| formula | symmetry | case | method | remark | calculated E_gap [eV] | measured |
|---|---|---|---|---|---|---|
| trigonal lithium indium telluride | P-3m1, #164 | +1.5% strain along the [11-20] axis, no transverse cell relaxation | PBEsol | doubtful: the gap is so narrow that the bands may be crossed or inverted | 0.12 | unstrained LiInTe2 (chalcopyrite, I-42d): band gap = 1.46 eV |
| Zr3Pd4As4 | I-42m | - | DD-r²SCANH | - | 0.84 | - |
| CsNO3 | R3m | - | PBEsol | - | 3.23 | - |
| orthorhombic SnCa3F2 | Cmcm, #63 | - | MS1 | - | 1.19 | - |
| rhombohedral Sn2Pb2SeTe3 | R3m, #160 | under biaxial strain of -1% in the (0001) plane | HSE06 | - | 0.60 | - |
| orthorhombic silver gallium selenide | Pmn21, #31 | in the InGaSe2 lattice | LDA | - | 0.00 | unstrained AgGaSe2 (chalcopyrite, I-42d): band gap = 1.82 eV |
| tetragonal Pd3Fe2Mn | P4/mmm, #123 | in the MnFe2Co3 lattice | HSE06 | - | 0.00 | - |
| Ba3SrCa4Sn4 | Pm | - | GLLB-SC | - | 0.89 | - |
| V6WSn | Pm-3 | on the lattice of V6WGe | HSE06 | - | 0.00 | - |
| Ti2NbAl2 | Amm2 | - | HSE06 | - | 0.00 | - |
| tetragonal CuRbO | I4/mmm, #139 | - | HSE06 | - | 2.75 | - |
| CdZnTe2 | Pmm2 | +2% biaxial strain in the (001) plane, other dimensions held | r²SCAN | - | 1.23 | - |
| 2H-tungsten disulfide | P63/mmc, #194 | - | evGW@r²SCAN | - | 1.58 | band gap = 1.49 eV (scanning tunnelling spectroscopy) |
| cubic Bi3Pb4Au4Sb | P-43m, #215 | - | PBEsol | - | 0.00 | - |
| 4H-SiC | P63mc | +1.5% shear strain between [0001] and [1-100] | rSCAN | - | 2.56 | unstrained SiC (4H, P63mc): band gap = 3.23 eV (approximate) |
| TiRuGe | P-6m2 | - | HISS+SOC | - | 0.00 | - |
| triclinic GaInSTe | P1, #1 | - | HISS | - | 1.55 | - |
| triclinic Tl2SiSe3 | P-1, #2 | under biaxial strain of -1.6% in the (001) plane | HSE06 | - | 2.25 | unstrained Tl2SiSe3 (phase not stated): band gap = 2.1 eV |
| trigonal Ti4CP2N | P-3m1, #164 | - | HSEsol | - | 0.00 | - |
| KNbSe3 | Amm2 | - | HSE06 | doubtful: so small a gap may close between the k-points | 0.03 | - |
| tetragonal Ge2Si | I41/amd, #141 | +2% biaxial (110) strain at constant perpendicular cell length | GFN1-xTB (tight binding) | - | 0.24 | - |
| rhombohedral CuScO2 | - | - | r²SCAN | - | 2.47 | optical gap = 3.88 eV (3-layer polytype, powder, UV-vis absorption spectra) |
| AlGaN2 | P-4m2 | 2 + 2 superlattice | GW (G₀W₀@HSE06) | - | 4.76 | - |
| Hf2Nb2CN3 | Pmmm | - | HSE06 | - | 0.00 | - |
| α-magnesium chloride | - | +5.4% shear deformation between [1-100] and [11-20] | HSE06+D3 | - | 7.00 | unstrained MgCl2 (R-3m): band gap = 9.2 eV |
| tetragonal AlCuBaSi2 | I-4m2, #119 | -0.8% axial strain in the [001] direction | LDA | - | 0.00 | - |
| Al2S3 | Cc | - | SOGGA | - | 2.72 | Al2S3 (α, P61): band gap = 4.1 eV (300 K) |
| orthorhombic FeZn5V2 | C222, #21 | - | HSE12s | doubtful: the cell isn't fully relaxed | 0.00 | - |
| cubic Cu2LaMg | Fm-3m, #225 | under biaxial strain of +2.4% in the (111) plane | HSE12s | - | 0.00 | - |
| tetragonal RhSc4Mg3 | P4/mmm, #123 | - | HSE06 | - | 0.00 | - |
| rhombohedral Zn2Cd2MgSe5 | R3m, #160 | - | r²SCAN0 | - | 2.94 | - |
| AgTlSnCl6 | P312 | - | LAK | - | 2.19 | - |